First-principles data

C4H4N8O2 [P21/c], -1.2% uniaxial strain along [001]; r2SCAN+D3(BJ); hole effective mass (harmonic mean over directions) 2.965 m₀; ΔE vs. the undeformed cell 0.005 meV atom⁻¹; σ (uniaxial, tension positive) -0.038 GPa
Cu2ZnSnS4 [I-4]; r²SCAN; hole effective mass (harmonic mean over directions) 0.322 m₀
C5H3I2N [Fmm2]; rVV10; hole effective mass (harmonic mean over directions) 0.950 m₀
TiGeO4 [P-4m2], with the lattice vectors of HfGeO4; r²SCAN (remark: doubtful); hole effective mass (harmonic mean over directions) 1.275 m₀
Cd3Zn2Se2Te3 [R3m]; WC; hole effective mass (harmonic mean over directions) 0.179 m₀
W2S3Te, sheet; WC; hole effective mass (harmonic mean over directions) 2.929 m₀
Bi2Ge2O7 [Fd-3m]; GGA-PBEsol (remark: doubtful); hole effective mass (harmonic mean over directions) 2.676 m₀
1T-PtS2 [P-3m1], (10-10) in-plane biaxial strain of +2%; LMBJ; hole effective mass (harmonic mean over directions) 0.654 m₀
Pb4Sn2STe5 [P3m1]; r²SCAN (remark: doubtful); hole effective mass (harmonic mean over directions) 0.180 m₀
SnS [P21/m]; rVV10; hole effective mass (harmonic mean over directions) 0.184 m₀; vs expt.: SnS (orthorhombic, Pnma): hole mass 0.95 m_e (density-of-states)
WSe2 [P-6m2]; TM; hole effective mass (harmonic mean over directions) 0.995 m₀; vs expt.: WSe2 (monolayer, P63/mmc): hole mass 0.45 m_e (monolayer, temperature dependence of Shubnikov-de Haas oscillation amplitude)
Cs2PuCl6 [P-3m1]; r²SCAN (remark: doubtful); hole effective mass (harmonic mean over directions) 2.091 m₀
ZnNi2Br6 [P-31m]; r2SCAN+rVV10 (remark: doubtful); hole effective mass (harmonic mean over directions) 0.882 m₀
TiSnS4 [I-4]; GLLB-SC; hole effective mass (harmonic mean over directions) 0.887 m₀
Ag2CdZn3Ga2S8 [P1], -1.5% uniaxial strain along [010]; r²SCAN; hole effective mass (harmonic mean over directions) 0.556 m₀; ΔE vs. the undeformed cell 1.078 meV atom⁻¹; σ (uniaxial, tension positive) -1.008 GPa
Br3F [Cmc21]; rev-vdW-DF2; hole effective mass (harmonic mean over directions) 2.224 m₀